DFT results

| Formula | Space group | Case | Method | Remark | Result | lab value |
|---|---|---|---|---|---|---|
| intermetallic Co5Cu3 | P-6m2 | (0001)-plane biaxial strain: -2.4% | EAM (force field) | - | energy relative to the unstrained cell 14.70 meV/atom; mean in-plane stress, positive in tension -9.172 GPa | - |
| lead iron niobium oxide Pb2FeNbO6 | P4/mmm | +2.4% biaxial strain parallel to (001), zero out-of-plane strain | CHGNet 0.3.0 (machine-learned potential) | not the ground state | energy relative to the unstrained cell 15.96 meV/atom; mean in-plane stress, positive in tension 7.382 GPa | - |
| CdZnSSe | P3m1 | - | r²SCAN | - | shear modulus (Hill average) 22.06 GPa; Young's modulus (Hill average) 59.25 GPa; elastic constant C11 92.88 GPa; elastic constant C12 49.37 GPa; elastic constant C13 41.95 GPa | - |
| tantalum tungsten sulfide TaWS4 | P-6m2 | - | LDA | doubtful: it includes the strain energy of another functional's geometry | formation energy -1.12 eV/atom | - |
| BaSrHfZrO6 | P2/m | at 2 GPa | r²SCAN | - | theoretical band gap 3.96 eV | - |
| gamma-TiAl | P4/mmm | - | EAM (force field) | - | shear modulus (Hill average) 22.52 GPa; Young's modulus (Hill average) 61.02 GPa; elastic constant C11 137.4 GPa; elastic constant C12 42.43 GPa; elastic constant C13 55.76 GPa; elastic constant C33 72.69 GPa | TiAl (L1_0 (gamma), P4/mmm): Young's modulus = 174.1 GPa (polycrystal, 298 K, single-phase, composition off-stoichiometric, electropolished, tensile test); TiAl (γ, P4/mmm): shear modulus = 70.1 GPa |
| Ti6AlSiC4 | P-6m2 | +1% biaxial strain in the (0001) plane | MACE-MPA-0 (machine-learned potential) | - | energy relative to the unstrained cell 3.274 meV/atom; mean in-plane stress, positive in tension 4.166 GPa | - |
| intermetallic Zr2PtNiSn2 | R3m | uniaxial ε_[1-100] = +3%, ε⊥ = 0 | GGA-PBE | - | mean distance to the nearest neighbour 2.696 Å; shortest distance from Ni to its first shell of neighbours 2.657 Å; longest distance from Ni to its first shell of neighbours 2.787 Å | - |
| TaSSe | P63mc | at 1 GPa | r2SCAN+rVV10 | - | density of states within about 0.2 eV of the Fermi level 0.778 states/eV per atom | - |
| strontium titanium tin oxide Sr2TiSnO6 | P4/mmm | with the lattice vectors of Ba2TiSnO6 | GGA-PBEsol | - | mean distance to the nearest neighbour 2.171 Å; mean distance from the Sr site to its 12 nearest neighbours 2.871 Å | - |
| CuH2 | P42/mnm | - | GGA-PBE | - | density of states within about 0.2 eV of the Fermi level 0.158 states/eV per atom | - |
| gamma-titanium monohydride | P4_2/mmc | (001)-plane biaxial strain: -2.4% | GGA-PBEsol | - | theoretical band gap 0.00 eV | - |
| Be2YN2Cl | P-6m2 | +1.6% biaxial strain parallel to (0001), zero out-of-plane strain | LDA | - | theoretical smallest direct gap 1.719 eV | - |
| potassium vanadium oxide K5VO4 | Pmmn | - | r²SCAN | - | largest spin moment on one atom 1.700 μB | - |
| stannous oxide (SnO) | - | atomically thin sheet | r²SCAN | - | ionization potential 5.79 eV | - |
| zincblende manganese(II) selenide | F-43m | - | r²SCAN | not the ground state | volume 26.0 Å³/atom | volume = 24.64 Å³/atom (diffraction) |
| orthorhombic tin(II) selenide | Pnma | - | GW (G₀W₀@PBE) | doubtful: the k-points may have missed a band edge, or a crossing of bands | theoretical band gap 0.82 eV | band gap = 0.9 eV (Pnma, indirect) |
| Y2Sc3N5 | Immm | - | GGA-PBEsol | - | formation energy -1.96 eV/atom | - |
| CsPbBrCl2 perovskite | P4/mmm | (100)-plane biaxial strain: -1% | r²SCAN | - | electron effective mass 0.22 m_e | - |
| hafnium titanium iridium silicide Hf2TiIrSi4 | Pm | -1.5% [010] uniaxial strain | GGA-PBEsol | - | theoretical band gap 0.00 eV | - |
| magnesium zinc oxide Mg3ZnO4 | Pm-3m | (001)-plane biaxial strain: +1% | LDA | doubtful | lowest optical phonon at the zone centre (negative if imaginary) 181.8 cm⁻¹ | - |
| BaSrRuTiO6 | P4_2/mmc | - | GGA-PBEsol | - | spin polarisation near the Fermi level -1.62 % | - |
| NbTaS2Se2 | P3m1 | (0001)-plane biaxial strain: +1.5% | r²SCAN | - | density of states within about 0.2 eV of the Fermi level 0.820 states/eV per atom | - |
| cadmium tin bromide CdSnBr4 | C2/m | - | optB88-vdW | doubtful: it includes the strain energy of another functional's geometry | formation energy -1.10 eV/atom | - |
| niobium molybdenum vanadium selenide NbMoV2Se8 | Pmmm | - | GGA-PBE | doubtful | largest spin moment on one atom 1.016 μB | - |
| indium gallium phosphide InGa7P8 | P3m1 | (0001)-plane biaxial strain: +1% | LDA | - | hole mass (harmonic mean over directions) 0.331 m_e; energy relative to the unstrained cell 2.308 meV/atom; mean in-plane stress, positive in tension 1.915 GPa | - |
| PtPdGeSi | Pmn2_1 | +2% [001] uniaxial strain | GGA-PBEsol | - | density of states within about 0.2 eV of the Fermi level 0.272 states/eV per atom; energy relative to the unstrained cell 2.859 meV/atom; uniaxial stress, positive in tension 2.849 GPa | - |
| Cd6SeSTe4 | P3 | - | r²SCAN | - | lattice constant a 7.799 Å; lattice constant c 7.376 Å; density 5.538 g/cm³; mean distance to the nearest neighbour 2.688 Å | - |
| W4S7Se | P3m1 | (0001)-plane biaxial strain: +1.6% | HSE06@PBE | - | theoretical band gap 1.11 eV | - |
| CuPt-ordered Ga2AsSb | R3m | - | PET-OMat-S (machine-learned potential) | - | volume 26.9 Å³/atom | - |
| potassium manganese zinc oxide K2Mn4Zn2O7 | P4_2/mnm | - | PBE+U | - | magnetic moment 0.00 μB/atom | - |
| intermetallic Ni2GaBi | Pmn2_1 | -0.75% [001] uniaxial strain | GGA-PBE | - | lattice constant a 4.063 Å; lattice constant b 6.258 Å; lattice constant c 5.133 Å; density 10.08 g/cm³; mean distance to the nearest neighbour 2.538 Å; shortest distance from Bi to its first shell of neighbours 2.745 Å | - |